Simulation summary

Compound, Symmetry, measured, Functional, Result
Rb2Se2, P-62m, -, r2SCAN meta-GGA, refractive index n_⊥ for polarisation normal to c 1.715; n (E ∥ c) 1.997
ordered ZnTe0.5Se0.5, I-42d, -, r²SCAN and r²SCAN+rVV10, refractive index n_⊥ for polarisation normal to c 2.678; n (E ∥ c) 2.686
KH4C2PO6, P21, -, r2SCAN meta-GGA, refractive index for light polarized at θ = 62° from z and φ = 180° from x 1.485; n_b 1.528; refractive index for light polarized at θ = 28° from z and φ = 0° from x 1.544
ZnBeSe2 (zinc beryllium selenide), I-42d, -, r2SCAN meta-GGA, refractive index n_⊥ for polarisation normal to c 2.460; n (E ∥ c) 2.427
YWN3 (yttrium tungsten nitride), Ama2, -, r2SCAN meta-GGA, refractive index for light polarized along the a axis 2.719; n_b 2.537; n (E ∥ c) 2.530
TeSe2, C2, -, r²SCAN and r²SCAN+rVV10, refractive index for light polarized at θ = 69° from z and φ = 180° from x 3.625; n_b 3.629; refractive index for light polarized at θ = 21° from z and φ = 0° from x 4.616
sinoite (Si2ON2), -, "refractive index = 1.855 (sinoite, at 589 nm, greatest principal value), refractive index = 1.74 (at 589 nm, least principal value)", r2SCAN meta-GGA, refractive index for light polarized along the a axis 1.729; n_b 1.798; n (E ∥ c) 1.833
AgZn2AlS4 (silver zinc aluminum sulfide), I-42m, -, r2SCAN meta-GGA, refractive index n_⊥ for polarisation normal to c 2.335; n (E ∥ c) 2.304
TlH2PO3, Pna21, -, r2SCAN meta-GGA, refractive index for light polarized along the a axis 1.734; n_b 1.741; n (E ∥ c) 1.719
BaSn3S4, Pm, -, r²SCAN and r²SCAN+rVV10, refractive index for light polarized at θ = 19° from z and φ = 180° from x 2.954; refractive index for light polarized at θ = 71° from z and φ = 0° from x 3.094; n_b 3.306
cobaltite (CoAsS), -, -, r2SCAN meta-GGA, refractive index for light polarized along the a axis 4.312; n_b 4.291; n (E ∥ c) 4.314
chalcopyrite MgSnAs2, -, -, r2SCAN meta-GGA, refractive index n_⊥ for polarisation normal to c 3.069; n (E ∥ c) 3.188
Ca2ZnP2, Cmc21, -, r2SCAN meta-GGA, refractive index for light polarized along the a axis 2.926; n_b 2.870; n (E ∥ c) 2.893
cinnabar-type HgSe, -, HgSe (F-43m): refractive index = 3.46 (at 589 nm), r2SCAN meta-GGA, refractive index n_⊥ for polarisation normal to c 3.049; n (E ∥ c) 3.430
Ca3La4O9 (calcium lanthanum oxide), R3, -, r2SCAN meta-GGA, refractive index n_⊥ for polarisation normal to c 1.963; n (E ∥ c) 1.938
LiGe2N3, Cmc21, -, r2SCAN meta-GGA, refractive index for light polarized along the a axis 2.219; n_b 2.156; n (E ∥ c) 2.206
AuAl5Te8 (gold aluminum telluride), P-42m, -, r²SCAN and r²SCAN+rVV10, refractive index n_⊥ for polarisation normal to c 2.815; n (E ∥ c) 2.876
AgHgPS4, Pc, -, r2SCAN meta-GGA, n_b 2.520; refractive index for light polarized at θ = 14° from z and φ = 0° from x 2.585; refractive index for light polarized at θ = 76° from z and φ = 180° from x 2.602
Sr(NO3)2, Fdd2, "Sr(NO3)2 (Pa-3): refractive index = 1.588 (single crystal, at 589 nm, 298 K); Sr(NO3)2 (cubic, Pa-3): refractive index = 1.5665 (at 589 nm)", r2SCAN meta-GGA, refractive index for light polarized along the a axis 1.616; n_b 1.606; n (E ∥ c) 1.479
La3AuSnS7 (lanthanum gold tin sulfide), P63, -, r2SCAN meta-GGA, refractive index n_⊥ for polarisation normal to c 2.671; n (E ∥ c) 2.632
Nb12WO33, C2, -, r2SCAN meta-GGA, refractive index for light polarized at θ = 71° from z and φ = 180° from x 2.240; n_b 2.247; refractive index for light polarized at θ = 19° from z and φ = 0° from x 2.271
CsSmGeS4, P212121, -, r2SCAN meta-GGA, refractive index for light polarized along the a axis 2.215; n_b 2.171; n (E ∥ c) 1.975
MgCd4S5, R3m, -, r²SCAN and r²SCAN+rVV10, refractive index n_⊥ for polarisation normal to c 2.258; n (E ∥ c) 2.245
langasite-type La3Ga5GeO14, -, -, r2SCAN meta-GGA, refractive index n_⊥ for polarisation normal to c 1.950; n (E ∥ c) 1.952
KAg2SbS4, I-42m, -, r²SCAN and r²SCAN+rVV10, refractive index n_⊥ for polarisation normal to c 2.545; n (E ∥ c) 2.289
Ca2ZnWN4 (calcium zinc tungsten nitride), Pmn21, -, r2SCAN meta-GGA, refractive index for light polarized along the a axis 2.379; n_b 2.191; n (E ∥ c) 2.290
BiInSn2S5 (bismuth indium tin sulfide), Cmc21, -, r²SCAN and r²SCAN+rVV10, refractive index for light polarized along the a axis 3.470; n_b 3.114; n (E ∥ c) 3.296
InAl2N3, Cmc21, -, r2SCAN meta-GGA, refractive index for light polarized along the a axis 2.230; n_b 2.236; n (E ∥ c) 2.277
BaLa2S4 (barium lanthanum sulfide), I-42d, -, r2SCAN meta-GGA, refractive index n_⊥ for polarisation normal to c 2.573; n (E ∥ c) 2.546
HoHSe, P-6m2, -, r2SCAN meta-GGA, refractive index n_⊥ for polarisation normal to c 2.803; n (E ∥ c) 2.809
K5Pr4Si4O16F, I-4, -, r2SCAN meta-GGA, refractive index n_⊥ for polarisation normal to c 1.755; n (E ∥ c) 1.760
ZnMo2O7 (zinc molybdenum oxide), P21, -, r2SCAN meta-GGA, n_b 1.724; refractive index for light polarized at θ = 77° from z and φ = 180° from x 1.751; refractive index for light polarized at θ = 13° from z and φ = 0° from x 1.828